compound & symmetry & functional & remark & calculated bandgap energy [eV] & lab value \\
\hline
GaIr2Ta2As & I-42d & HSE & - & 1.4 & - \\
WMoS4 & Pmma & HSE & - & 1.5 & WMoS4 (alloy, P63/mmc): band gap = 1.4 eV (photoluminescence at ambient conditions) \\
BaTeO3 & P41 & r²SCAN & - & 4.0 & BaTeO3 (P21/m): optical gap = 3.8 eV (from a Tauc plot for direct transitions, at an unstated temperature, by diffuse reflectance, on a powder) \\
Cd3Cu9PbSb3S13 & R3 & HSE & - & 2.2 & - \\
Ni3CuO4 & I4/mmm & r²SCAN+U & - & 0.8 & - \\
orthorhombic perovskite samarium scandate & - & HSE & 4f levels left out & 6.2 & SmScO3 (Pnma): optical gap = 5.55 eV (from extrapolating the direct absorption edge, at an unstated temperature, by spectroscopic ellipsometry, on a film) \\
CdRbCsSiSe4 & Pca21 & HSE & - & 3.0 & - \\
sillimanite (Al2SiO5) & - & HSE & - & 7.1 & band gap = 9.1 eV (single crystal, XPS valence edge plus core-level electron energy loss onset) \\
CsCl3 & R-3m & HSE06+D3 & - & 4.0 & - \\
ZnCa4Si7 & C2 & r²SCAN & - & 0.0 & - \\
magnesium bismuthide & Ia-3 & HSE & - & 1.0 & Mg3Bi2 (amorphous): band gap = 0.15 eV (film) \\
Li2TiO3 & Immm & HSE & - & 3.7 & - \\
bcc tantalum metal & - & r²SCAN & - & 0.0 & band gap = 0 eV (a metal, no gap) \\
PtGeS & Pmn21 & r²SCAN+rVV10 & - & 0.2 & - \\
ordered BeIn0.5Ga1.5SnAs4 & P-4 & DD-r²SCANH with spin-orbit coupling & - & 1.3 & - \\
Pb6SiO8 & P63mc & HSE & - & 3.3 & - \\